Calculated properties

Q: What does DFT-HSE06 give for CuYIn [No. 194]?
A: The D(E) averaged from about 0.2 eV below to about 0.2 eV above E_F is 0.429 states/eV per atom, the G_VRH is 43.35 GPa, the Young's modulus (Voigt–Reuss–Hill average) is 108.1 GPa, the Hill-averaged Poisson ratio is 0.247, the longitudinal acoustic velocity (polycrystalline average) is 4.368 km s⁻¹ and the transverse elastic wave velocity in the polycrystal is 2.531 km s⁻¹.

Task: estimate the HSE12s result for β-elemental tin [No. 141] (-1.2% uniaxial strain along [100]).
Answer: average volume per atom 27.2 Å³ per atom
Experimentally, unstrained Sn (I41/amd) has a volume of 27.06 Å³/atom (298 K, diffraction).

Q: What does DFT (LDA) give for LiBeP [P4/nmm] (-0.75% uniaxial strain along [001])?
A: The direction-averaged hole mass m_h (harmonic mean) is 0.354 mₑ.

Q: What does PET-OMAD-S (machine-learned potential) give for InAl2P2Sb [No. 44]?
A: The compression modulus is 65 GPa.

Q: What does DFT-PBEsol give for strontium tin oxide [No. 12]?
A: The lowest Γ-point phonon frequency excluding acoustic modes (imaginary reported as negative) is 59.17 1/cm, the relative permittivity ε_r (electronic contribution, averaged over directions) is 3.932 and the long-wavelength refractive index n_∞ averaged over polarisation directions is 1.983.

Task: estimate the DFT-PBEsol result for Hf2Zr2TiCrN6 [No. 5] (remark: not the ground state).
Answer: magnetic moment 0.22 μB/atom

Task: estimate the BEEF-vdW result for HfNbMn2 [No. 123].
Answer: elastic modulus C12 101.8 GPa, elastic modulus C13 103.8 GPa, elastic modulus C33 350.9 GPa, elastic modulus C44 59.55 GPa, largest single-site spin moment (m_max) 0.373 Bohr magnetons and Hill-averaged Poisson ratio 0.311

Q: What does DFT-PBEsol give for Cs2Ac2SeS3 [Pm] (+0.8% uniaxial strain along [100])?
A: The strain-induced change in total energy is 0.353 meV atom⁻¹ and the uniaxial tensile stress (negative in compression) is 0.410 GPa.

Task: estimate the DFT-r2SCAN result for Pb3SnSeS3 [No. 8] (remark: doubtful: the cells may differ in a second way, such as a distortion that only some of them made, so their differences needn't come from the stated change).
Answer: effective mass of electrons 0.17 mₑ

Q: What does DFT-r2SCAN give for Be3ZnS3Te [No. 160]?
A: The direction-averaged hole mass m_h (harmonic mean) is 0.418 mₑ.

Task: estimate the rVV10 result for Y3AlHf2N4 [No. 8].
Answer: average volume per atom 15.9 Å³ per atom

Task: estimate the vdW-DF2 result for Rb2LiIrI5Br [No. 8].
Answer: calculated band-gap energy 1.16 eV

Task: estimate the HSE06+BSE result for Na2SrS2 [No. 164] (on the lattice of Na2BaS2).
Answer: refractive index at 589 nm including excitonic effects 2.327

Task: estimate the optB88-vdW result for LaAuSeTe [No. 166].
Answer: D(E) averaged from about 0.2 eV below to about 0.2 eV above E_F 0.030 states/eV per atom

Task: estimate the DFT-HSE06 result for Ca3Ga3Ge2SbO14 [P321].
Answer: theoretical density 4.642 g/cm3, mean nearest-neighbor separation 1.876 Å, cell length a 8.196 Å, unit-cell edge length c 5.045 Å and avg. NN distance at the Ca site (8 neighbors) 2.586 Å

Q: What does DFT-PBEsol give for CaPdCuP2 [No. 119]?
A: The lowest Γ-point phonon frequency excluding acoustic modes (imaginary reported as negative) is 96.89 1/cm, the phonon-limited in-plane resistivity ρ_ab at room temperature is 16.88 μΩ cm, the ρ_ph(300 K) along c is 12.19 μΩ cm, the EPC constant λ is 0.254 and the average distance an electron travels between collisions at room temperature is 12.81 nm.

Q: What does DFT-r2SCAN give for MgAg2ZrSe4 [No. 121]?
A: The calculated lowest direct bandgap is 1.921 eV.

Task: estimate the DFT-HSE06 result for KLi2F3 [No. 71] (-1.6% biaxial strain in the (010) plane).
Answer: cell length a 3.418 Å, length of lattice vector b 4.117 Å, unit-cell edge length c 9.759 Å, theoretical density 2.659 g/cm3, mean nearest-neighbor separation 2.014 Å and minimum first-shell distance around K 2.676 Å

Task: estimate the DFT-HSE06 result for La3Ga [No. 139].
Answer: calculated band-gap energy 0.00 eV
Experiment gives La3Ga (phase not stated) a band gap of 0 eV (a metal, no gap).

Task: estimate the PET-MAD-S 1.6 (machine-learned potential) result for NbPt [No. 38] (+1% uniaxial strain along [001], other dimensions held).
Answer: strain-induced change in total energy 1.163 meV atom⁻¹ and uniaxial tensile stress (negative in compression) 2.234 GPa

Q: What does DFT-r2SCAN give for arsenic dioxide [No. 15] (remark: without LO-TO splitting)?
A: The top zone-centre optical mode is 819 1/cm.

Q: What does rVV10 give for B2BrI5 [Pm]?
A: The heat of formation is -0.45 eV per atom.

Task: estimate the DD-r2SCANH result for BeZnO2 [No. 122].
Answer: calculated band-gap energy 5.78 eV

Task: estimate the DFT-r2SCAN result for MgScNO [No. 123].
Answer: elastic modulus C33 363.4 GPa, elastic modulus C44 160.0 GPa, Hill-averaged Poisson ratio 0.191, longitudinal acoustic velocity (polycrystalline average) 9.963 km s⁻¹, transverse elastic wave velocity in the polycrystal 6.159 km s⁻¹ and Debye temperature from elastic constants 920.5 K